DFT results

Q: What does DFT-r2SCAN give for SrZrN₂ [No. 166] (+1.2% biaxial strain in the (0001) plane)?
A: The volume is 14.9 A^3/atom.

Task: estimate the r²SCAN+rVV10 result for GeSb4STe6 [P-3m1].
Answer: volume 30.5 A^3/atom

Task: estimate the PET-MAD-S 1.6 (machine-learned potential) result for MgCN₂ (magnesium cyanamide) [No. 166] (-1% uniaxial strain along [11-20]).
Answer: volume 10.8 A^3/atom

Q: What does optB88-vdW give for TiTaGaC [No. 164] (+3% biaxial strain in the (0001) plane)?
A: The volume is 14.6 A^3/atom.

Q: What does DFT-PBEsol give for IrRhP₂S₂ [No. 4]?
A: The volume is 14.8 A^3/atom.

When VIr3 (Pm-3m) is measured, the volume is 13.83 Å³/atom (diffraction).
Task: estimate the HISS result for Cu3Au-type VIr₃.
Answer: volume 13.5 A^3/atom

Q: What does DFT-r2SCAN give for HgCdSn₂Se₄ [No. 12]?
A: The volume is 26.0 A^3/atom.

Q: What does PET-MAD-S 1.6 (machine-learned potential) give for NaCaLaCl₆ [No. 143]?
A: The volume is 23.8 A^3/atom.